DFT results

With LDA, we obtain for PtS in P42/m (+1.5% biaxial strain in the (001) plane) a volume of 16.8 Å³/atom. Experiment gives unstrained PtS (P42/mmc) a volume of 18.36 Å³/atom (diffraction).
Calculations on ZnMg4O5 in No. 71 (at 8 gigapascals) with PBEsol (remark: without LO-TO splitting) yield a top zone-centre optical mode of 639 cm^-1.
With r2SCAN, we obtain for Zn2GeSiN4 in No. 121 (uniaxially strained by -3% along [001]) a volume of 10.6 Å³/atom.
Calculations on GeSbAs2 in No. 8 with HSE06 yield a calculated band gap of 0.00 eV.
With LDA, we obtain for AlGaIn2Sb4 in No. 115 (remark: without LO-TO splitting) a top zone-centre optical mode of 315 cm^-1.
With r2SCAN, we obtain for Ga3Os in No. 136 (-2.4% (001) biaxial strain) a volume of 17.4 Å³/atom.
Calculations on SnGe2O6 in P-31m with r²SCAN+D3(BJ) yield a static εr of 12.0.
With r2SCAN, we obtain for PtMo3Nb4 in No. 47 (biaxially strained by +4.5% in the (001) plane, cell otherwise fixed) an average distance from each atom to its closest neighbor of 2.800 Å, a d_min(Pt–first shell) of 2.862 Å and a longest Pt–neighbour distance in the first coordination sphere of 3.407 Å.
Calculations on In3ScZn2O8 in No. 166 with r²SCAN+D3(BJ)-ATM yield an E_f of -2.12 eV per atom.
Calculations on Au2MgSrSi2 in No. 164 (at the lattice parameters of SrMgCu2Si2) with HSE06 yield a mean density of states in a window of roughly ±0.2 eV centred on EF of 0.296 states/eV per atom.
With HSE12s, we obtain for CrMoN in No. 129 a lowest ω_opt(Γ) (< 0 if imaginary) of 132.9 cm^-1.
Calculations on Ti2CuGe in P4/mmm (-0.5% biaxial strain in the (001) plane) with optPBE-vdW (remark: without LO-TO splitting) yield a top zone-centre optical mode of 307 cm^-1.
Calculations on TiV5Sb2 in P-4m2 with optB86b-vdW yield a volume of 15.2 Å³/atom.
Calculations on PdHf2Si2 in No. 71 (at 4.5 gigapascals) with r2SCAN yield an a-axis lattice constant of 3.762 Å, a lattice constant b of 5.326 Å, a lattice parameter c of 8.021 Å, a calculated density of 10.74 g/cm³, an average distance from each atom to its closest neighbor of 2.513 Å and a d_min(Si–first shell) of 2.327 Å.
With DD-r²SCANH, we obtain for HfGeO4 in No. 65 (at 20 gigapascals) a calculated band gap of 4.64 eV.
Calculations on CdMgCa2O4 in No. 65 with PBEsol yield a volume of 12.4 Å³/atom.
Calculations on VSi2 in No. 63 with PET-OMAD-S (machine-learned potential) (remark: doubtful: it relaxed to a cell whose proportions differ from the given one's by over 8%) yield a lowest ω_opt(Γ) (< 0 if imaginary) of 188.6 cm^-1.
Calculations on RhIrSrSe6 in No. 149 with HISS yield a mean density of states in a window of roughly ±0.2 eV centred on EF of 0.312 states/eV per atom.
With GAM, we obtain for TiCo5 in No. 38 (remark: doubtful) a net magnetization of 1.07 μB per atom.
With SevenNet-l3i5 (machine-learned potential), we obtain for Mo4TaNb in No. 35 an E_f of -0.10 eV per atom.
With r2SCAN, we obtain for CoCu2Ru2 in No. 71 an E_f of 0.26 eV per atom.
Calculations on InB4Sb5 in Imm2 with LDA yield a mean density of states in a window of roughly ±0.2 eV centred on EF of 0.112 states/eV per atom.
With rVV10, we obtain for SnC2N2S2 in No. 2 (remark: without LO-TO splitting) a top zone-centre optical mode of 2072 cm^-1.
With PBEsol, we obtain for NaScTe2 in No. 113 (remark: without LO-TO splitting) a top zone-centre optical mode of 259 cm^-1.
With PBEsol, we obtain for Ga2TeSe in R-3m (remark: without LO-TO splitting) a top zone-centre optical mode of 165 cm^-1.
With r²SCAN+rVV10, we obtain for orthorhombic SnSe in No. 62 (uniaxially strained by -0.8% along [100]) (remark: without LO-TO splitting) a top zone-centre optical mode of 195 cm^-1.
With rev-vdW-DF2, we obtain for LuSbTe in I4/mmm (remark: without LO-TO splitting) a top zone-centre optical mode of 133 cm^-1.
With PBEsol+D3(BJ), we obtain for GaK2H5 in No. 123 (at the lattice parameters of K2AlH5) (remark: without LO-TO splitting) a top zone-centre optical mode of 1571 cm^-1.
Calculations on In5Al3Pd4 in No. 215 with r2SCAN yield a calculated density of 7.409 g/cm³, an average distance from each atom to its closest neighbor of 2.676 Å, an a-axis lattice constant of 6.234 Å, a mean Al–neighbor distance (4 nearest neighbors) of 2.676 Å and a mean In–neighbor distance (4 nearest neighbors) of 2.714 Å.
Calculations on TeS2 in No. 166 (-3% (0001) biaxial strain) with HSE06+D3 yield a volume of 24.1 Å³/atom.
Calculations on PtTe2 in P-3m1 (-1% uniaxial strain along [11-20]) with HSE06 yield a volume of 25.2 Å³/atom. As measured, unstrained PtTe2 (P-3m1) has a volume of 24.43 Å³/atom (diffraction).
Calculations on SnPdMgSrGe in No. 20 with HISS yield a calculated band gap of 0.00 eV.